| compound | space group | system | method | remark | result | experiment |
|---|---|---|---|---|---|---|
| hexagonal MoN2W | P63/mmc | -1.5% equibiaxial strain in (0001) | PET-OMat-S (machine-learned potential) | - | strain energy 11.03 meV per atom; average in-plane normal stress (+ tensile, − compressive) -11.80 GPa | - |
| orthorhombic Al3In2P5 | Imm2 | +1% equibiaxial strain in (100) | DFT (PBEsol) | - | mean atomic volume 22.6 Å³ per atom | - |
| Bi4S3Se3 | - | free-standing 2D crystal | DFT (PBE) | doubtful | IP 4.74 eV | - |
| CsLaZr2O6 | Amm2 | -1% uniaxial strain along [010] | DFT (PBE) | - | longest center-to-vertex distance in the Cs coordination polyhedron 3.705 Å; avg. transverse strain εT 0.242 % | - |
| tetragonal BaCu2O2 | I41/amd | - | PW91 | - | hole effective mass (harmonic mean over directions) 0.923 m₀ | - |
| hexagonal Fe9Ni | P-6m2 | - | EAM (force field) | - | C44 29.68 GPa; Voigt-Reuss-Hill Poisson ratio ν_VRH 0.381; vL (polycrystal) 4.335 km/s; transverse wave speed cT in a polycrystalline solid 1.899 km/s; Debye temperature (elastic) 280.5 K | - |
| orthorhombic Nb2SSn | Imm2 | - | revTPSS | doubtful: it includes the strain energy of another functional's geometry | E_f -0.45 eV/atom | - |
| trigonal F12GaRb4V | P-3m1 | +1.5% uniaxial strain parallel to [0001] | DFT (PBEsol) | - | lowest zone-centre optic mode frequency (negative when imaginary) 33.17 cm^-1 | - |
| trigonal BiPTe2 | P3m1 | - | PBE+D3(BJ) | doubtful | C44 50.71 GPa; Voigt-Reuss-Hill Poisson ratio ν_VRH 0.230; vL (polycrystal) 3.566 km/s; transverse wave speed cT in a polycrystalline solid 2.112 km/s; Debye temperature (elastic) 229.7 K | - |
| trigonal PtRu4 | P-3m1 | -1% equibiaxial strain in (0001) | PET-OMat-S (machine-learned potential) | - | mean atomic volume 14.0 Å³ per atom | - |
| ZrTiMo2Si4 | Pmm2 | - | DFT (PBE) | - | length of lattice vector a 3.025 Å; b-axis length 7.972 Å; unit-cell parameter c 5.255 Å; calculated density 5.809 g/cc; average nearest-neighbor distance 2.590 Å | - |
| trigonal Mo2S3Se | P3m1 | - | DFT (LDA) | - | mean atomic volume 17.5 Å³ per atom | - |
| cubic AsCl6Cs2Cu | Fm-3m | - | hybrid DFT (HSE06) | - | computed minimum vertical band gap 2.719 eV | - |
| orthorhombic Si2TiZr | Pmmm | - | LAK | - | DOS within ~0.2 eV of EF 0.454 states/eV per atom; mean Fermi velocity ⟨vF⟩ 4.907 10⁵ m/s | - |
| NbSeTe | - | free-standing 2D crystal | DFT (r2SCAN) | - | DOS within ~0.2 eV of EF 0.987 states/eV per atom | - |
| tetragonal BaTiO3 | P4mm | +0.75% biaxial strain in the (100) plane | CHGNet 0.3.0+D3(BJ) (machine-learned potential) | - | strain energy 0.944 meV per atom; average in-plane normal stress (+ tensile, − compressive) 1.487 GPa | - |
| orthorhombic Cd4SeTe3 | Pmm2 | -1.5% equibiaxial strain in (100) | DFT (r2SCAN) | - | length of lattice vector a 4.635 Å; b-axis length 9.002 Å; unit-cell parameter c 6.335 Å; calculated density 5.726 g/cc; average nearest-neighbor distance 2.737 Å; minimum first-shell distance around Te 2.802 Å | - |
| PdFe | R-3m | - | SevenNet-l3i5 (machine-learned potential) | not the ground state | E_f 0.07 eV/atom | - |
| PbSnSTe | Pmm2 | -0.5% biaxial strain in the (001) plane | DFT (r2SCAN) | - | strain energy 0.428 meV per atom; average in-plane normal stress (+ tensile, − compressive) -0.426 GPa | - |
| orthorhombic O5WZr | Pmm2 | - | DFT (PBE) | - | me* 0.67 m₀ | - |
| monoclinic NbO6RuSr2 | C2/m | +1.6% equibiaxial strain in (001) | DFT (PBEsol) | - | length of lattice vector a 9.836 Å; b-axis length 5.668 Å; unit-cell parameter c 5.580 Å; calculated density 6.155 g/cc; average nearest-neighbor distance 2.109 Å; minimum first-shell distance around Sr 2.603 Å | - |
| monoclinic MnNaO2 | P2/c | (010) plane strained biaxially by -2.4%, remaining dimensions unchanged | DFT (PBEsol) | - | magnetic moment 0.00 μB/atom | - |
| trigonal AuCoGa3 | P3m1 | - | DFT (LDA) | - | mean atomic volume 14.8 Å³ per atom | - |
| orthorhombic AlAs3Ga2 | Imm2 | (001) plane strained biaxially by +2%, remaining dimensions unchanged | GFN1-xTB (tight binding) | - | strain energy 6.953 meV per atom; average in-plane normal stress (+ tensile, − compressive) 2.293 GPa | - |
| cubic perovskite FeO3Sr | Pm-3m | spin polarization neglected | revTPSS | doubtful | DOS within ~0.4 eV of EF 1.151 states/eV per atom | - |
| HfNbN2 | P4/mmm | - | DFT (PBEsol) | - | mean atomic volume 10.9 Å³ per atom | - |
| HfTiSi2 | P21/m | - | MACE-MPA-0 (machine-learned potential) | - | mean atomic volume 16.0 Å³ per atom | - |
| rhombohedral CHfNTi | R3m | +3.6% uniaxial strain parallel to [1-100] | DFT (r2SCAN) | - | DOS within ~0.2 eV of EF 0.303 states/eV per atom; mean Fermi velocity ⟨vF⟩ 6.501 10⁵ m/s; strain energy 19.58 meV per atom; uniaxial stress (tension positive) 15.45 GPa | - |
| trigonal HfN3NbZr | P3m1 | - | PBE+D3(BJ) | - | E_f -1.60 eV/atom | - |
| monoclinic As6GaIn5 | Cm | shear strain of +1.5% between the [001] and [010] directions | DFT (PBEsol) | - | strain energy 0.524 meV per atom; τ_shear 0.422 GPa | - |
| monoclinic AlGaInN3 | Cc | - | PBEsol+D3(BJ) | doubtful: it includes the strain energy of another functional's geometry | E_f -0.69 eV/atom | - |
| zinc-blende GeSi | - | shear strain of +1.12% between the [110] and [001] directions | Tersoff (force field) | without LO-TO splitting | highest-frequency Γ mode without LO–TO splitting 449 cm^-1 | Si0.5Ge0.5 (diamond-type random alloy, Fd-3m): highest zone-centre phonon 490 cm⁻¹ (film, 300 K, Raman scattering) |